First-principles data

crystal & space group & system & functional & remark & result & experiment \\
\hline
NbMoCN & #160 & -3% (0001) biaxial strain, out-of-plane dimension fixed & PET-OMat-S (machine-learned potential) & - & energy relative to the unstrained cell 39.32 meV/atom; mean in-plane stress, positive in tension -21.32 GPa & - \\
CsGaTe2 & C2/c & -3% biaxial strain in the (010) plane, other dimensions held & PBE+D3(BJ) & - & mean electron mass 0.34 m_e & - \\
Ga$_{3}$AlP$_{3}$As & #8 & +1.5% (010) biaxial strain & GLLB-SC & doubtful & mean electron mass 0.37 m_e & - \\
cubic SrRuO$_{3}$ & #221 & - & PET-OMat-S (machine-learned potential) & - & bulk modulus 150 GPa & SrRuO3 (orthorhombic perovskite, Pnma): bulk modulus 192 GPa (powder, 300 K, high-pressure XRD equation of state) \\
AgInS$_{2}$ & #166 & - & PBE+D3(BJ) & - & energy of formation -0.49 eV/atom & - \\
GaS & - & freestanding sheet & PBE & - & ionization energy 6.03 eV & - \\
Bi$_{3}$Te$_{2}$Se & #156 & -1.6% (0001) biaxial strain & GFN1-xTB (tight binding) & - & energy relative to the unstrained cell 2.734 meV/atom; mean in-plane stress, positive in tension -0.923 GPa & - \\
HfVRe & #74 & uniaxial [100] strain of -1% & PBEsol & - & density of states within about 0.2 eV of the Fermi level 0.505 states/eV per atom; energy relative to the unstrained cell 1.121 meV/atom; uniaxial stress, positive in tension -2.096 GPa & - \\
TaSnS$_{4}$ & #10 & - & PBE+D3(BJ) & - & energy of formation -0.78 eV/atom & - \\
Sb$_{6}$SeTe$_{8}$ & #8 & - & PBE+D3(BJ) & - & energy of formation -0.14 eV/atom & - \\
BeSeO$_{4}$ & #82 & in the BeSO$_{4}$ lattice & PBEsol & - & elastic constant C33 79.90 GPa; elastic constant C44 36.09 GPa; Poisson's ratio (Hill average) 0.233; longitudinal speed of sound in a polycrystal 4.725 km/s; transverse speed of sound in a polycrystal 2.788 km/s; elastic Debye temperature 403.1 K & - \\
zinc blende CdS & #216 & -0.5% (001) biaxial strain & r²SCAN+D3(BJ) & - & energy relative to the unstrained cell 0.195 meV/atom; mean in-plane stress, positive in tension -0.226 GPa & - \\